DFT results

compound  symmetry  system  functional  longitudinal sound velocity vl (polycrystalline) [km s⁻¹]  transverse acoustic velocity vT in polycrystalline form [km s⁻¹]  ΘD (elastic) [K]  experiment
LiTiAg₂  Fm3̄m  -  PET-OMAD-S (machine-learned potential)  4.176  1.975  263.5  -
CdZnSc₄O₈  F4̄3m  -  MACE-MPA-0 (machine-learned potential)  7.005  3.587  511.8  -
Mg3GaN  Pm-3m  -  SevenNet-0 (machine-learned potential)  5.097  2.514  330.6  -
ZnLu₂S₄  Fd3̄m  -  PET-OMAD-S (machine-learned potential)  4.273  2.071  248.2  -
layered lithium nickel oxide  R3̄m  -  GGA-PBEsol  6.163  2.740  455.5  -
Rh₂As  Fm3̄m  -  MACE-MPA-0 (machine-learned potential)  5.605  2.858  382.1  -
rock-salt NaCl  Fm-3m  on the lattice of AgCl  MACE-MPA-0 (machine-learned potential)  4.603  2.672  313.8  unstrained NaCl (rock salt, Fm-3m): longitudinal speed of sound 4.547 km/s (300 K, Hill average of measured single-crystal constants, ultrasonic pulse), transverse speed of sound 2.605 km/s (295 K, Hill average of measured single-crystal constants, ultrasonic pulse), Debye temperature 281 K
rock-salt lead sulfide  -  -  LDA  3.743  2.089  237.4  longitudinal speed of sound 3450 m/s (300 K, ultrasonic pulse-echo), transverse speed of sound 1900 m/s (300 K, ultrasonic pulse-echo), Debye temperature 229 K (rock salt, 300 K)
cubic Laves phase LuAl2  Fd-3m  on the lattice of ScAl2  PET-OMat-S (machine-learned potential)  5.581  3.409  426.0  unstrained LuAl2 (MgCu2 type, Fd-3m): Debye temperature 269 K (from Bloch-Grüneisen fit to resistivity, Bloch-Grüneisen resistivity fit)
cubic perovskite barium metaplumbate  -  -  GGA-PBE  4.803  2.876  368.5  BaPbO3 (phase not stated): Debye temperature 166 K (oxygen-deficient, n-type)
L12 Ni₃Pt  Pm3̄m  -  GGA-PBE  5.075  2.682  387.7  -
SnTiO3  Pm-3m  on the lattice of SnZrO3  MACE-MPA-0 (machine-learned potential)  5.290  2.883  390.9  -
TiNbCo₄  F4̄3m  -  MACE-MPA-0 (machine-learned potential)  5.960  2.853  409.8  -
Rb₂AgInBr₆  Fm3̄m  -  PET-OMAD-S (machine-learned potential)  3.017  1.518  159.6  -
rock-salt indium nitride  -  -  GFN1-xTB (tight binding)  5.492  3.140  427.6  InN (P63mc): Debye temperature 660 K (298 K)
WNiAl2  Fm-3m  -  MACE-MPA-0 (machine-learned potential)  5.125  2.120  300.1  -
antifluorite magnesium germanide  -  -  SevenNet-0 (machine-learned potential)  4.947  2.568  305.3  Debye temperature 492 K (from elastic constants measured by sound velocities at 80-300 K)
rock-salt cadmium telluride  Fm3̄m  -  GGA-PBE  3.244  1.677  182.6  CdTe (F-43m): Debye temperature 160 K (calorimetric, limit T to 0 K); CdTe (zincblende, F-43m): longitudinal speed of sound 3.4 km/s (300 K), transverse speed of sound 1.7 km/s (300 K)
PbGa₂H₂  P3̄m1  -  GGA-PBEsol  3.358  1.811  244.0  -
molybdenum trioxide  Pm3̄m  -  PET-MAD-S 1.6 (machine-learned potential)  9.019  4.991  693.1  MoO3 (Pnma): Debye temperature 340 K (calorimetric, specific heat)
SrFeRu₂O₆  Fm3̄m  -  PET-OMat-S (machine-learned potential)  6.072  2.743  401.3  -
MgZn3Se4  Pm-3m  -  SevenNet-0 (machine-learned potential)  4.426  2.358  289.6  -
wurtzite SiGe  P6₃mc  -  GGA-PBEsol  6.333  3.786  449.1  -
Ga₂AlAs₃  C222₁  -  SevenNet-0 (machine-learned potential)  4.663  2.508  290.2  -
Li₃SrAlTe₄  P4̄3m  -  SevenNet-0+D3(BJ) (machine-learned potential)  3.193  1.613  172.8  -
YZn  R3̄m  -  r²SCAN  4.162  2.201  250.0  YZn (Pm-3m): Debye temperature 307 K (from the elastic constants, on a single crystal)
Au  Fm-3m  -  CHGNet 0.3.0 (machine-learned potential)  2.556  0.655  84.67  longitudinal speed of sound 3100 m/s, transverse speed of sound 1.2 km/s (polycrystal, 295 K), Debye temperature 170 K (approximate)
silicon nitride  Fd3̄m  same cell size and shape as Ge₃N₄  PET-OMat-S (machine-learned potential)  9.606  6.588  983.8  unstrained Si3N4 (cubic spinel (gamma), Fd-3m): transverse speed of sound 7.84 km/s (ceramic, Brillouin scattering); unstrained Si3N4 (phase not stated): longitudinal speed of sound 10800 m/s, or 10.8 km/s (ceramic), Debye temperature 1150 K
zinc-blende ZnTe  -  -  PET-MAD-S 1.6 (machine-learned potential)  3.753  2.067  224.4  longitudinal speed of sound 3.8 km/s (298 K), Debye temperature 220 K
NaCl-type cupric oxide  -  -  SevenNet-l3i5 (machine-learned potential)  5.628  2.279  362.6  CuO (C2/c): Debye temperature 390 K (calorimetric, low-temperature heat capacity)
TiC  Fm-3m  on the lattice of HfC  PET-OMat-S (machine-learned potential)  7.397  4.825  678.0  -
Au₃Zn  Pm3̄m  -  PET-OMAD-S (machine-learned potential)  3.285  1.178  157.7  -